Simulation summary

| Crystal | Symmetry | Method | Remark | Bulk modulus [GPa] | observed |
|---|---|---|---|---|---|
| Cs4RbCa2As3 | I4/mmm | PET-MAD-S 1.6+D3(BJ) (machine-learned potential) | - | 21 | - |
| AuCuSn8 | C222, orthorhombic | PET-MAD-S 1.6 (machine-learned potential) | - | 54 | - |
| rock salt titanium carbide | Fm-3m, cubic | DFT (PBEsol) | - | 268 | bulk modulus = 242 GPa (NaCl structure, from elastic constants) |
| B4 magnesium sulfide | - | DFT (PBEsol) | - | 58 | MgS (Fm-3m): bulk modulus = 78.9 GPa (powder, high-pressure equation of state) |
| Ni2InSb | Pmn2_1, orthorhombic | PET-OMat-S (machine-learned potential) | doubtful: it relaxed to a cell whose proportions differ from the given one's by over 8% | 88 | - |
| ordered Hf0.5Zr0.5Cl4 | P2, monoclinic | optB88-vdW | - | 17 | - |
| InAl2As2Sb | Imm2, orthorhombic | PET-OMat-S+D3(BJ) (machine-learned potential) | - | 60 | - |
| ordered Si0.5Ge0.5C | P-4m2, tetragonal | DFT (PBE) | - | 196 | - |
| Pd2Ni5IrSi8 | Cm, monoclinic | MACE-MPA-0 (machine-learned potential) | - | 162 | - |
| Ru3IrO8 | P2/m, monoclinic | MACE-MPA-0 (machine-learned potential) | - | 238 | - |
| Ni3In2Bi2 | C2/m | SevenNet-0 (machine-learned potential) | - | 84 | - |
| ordered GeTe0.25S0.75 | Pm-3m, cubic | DFT (PBE) | - | 59 | - |
| HfZrMo2S8 | Pm, monoclinic | GFN1-xTB (tight binding) | doubtful: it relaxed to a cell whose proportions differ from the given one's by over 8% | 51 | - |
| ordered Ta0.25Nb0.75C | Pm-3m, cubic | DFT (PBEsol) | - | 328 | - |
| Hf2ZrTi3N6 | P2/m, monoclinic | MACE-MPA-0 (machine-learned potential) | - | 262 | - |
| MgCd2ZnTe3Se | P1, triclinic | DFT (PBEsol) | - | 44 | - |
| Ti3Ni3CdSi2 | Amm2, orthorhombic | MACE-MPA-0 (machine-learned potential) | - | 133 | - |
| ordered In0.25Ga0.75Sb | P-43m, cubic | DFT (PBEsol) | - | 49 | - |
| Pt3Au | Pm-3m | EAM (force field) | - | 173 | - |
| Ge2SnSiO8 | Immm, orthorhombic | rigid-ion Morse (force field) | - | 259 | - |
| CdSnMoO6 | P312, trigonal | PET-OMat-S (machine-learned potential) | - | 104 | - |
| Mg3TeSe2 | Cmc2_1, orthorhombic | DFT (PBEsol) | - | 44 | - |
| BeGeAs2 | R3m | SevenNet-l3i5 (machine-learned potential) | - | 73 | - |
| LiCuO2 | C2/m, monoclinic | SevenNet-l3i5 (machine-learned potential) | - | 88 | - |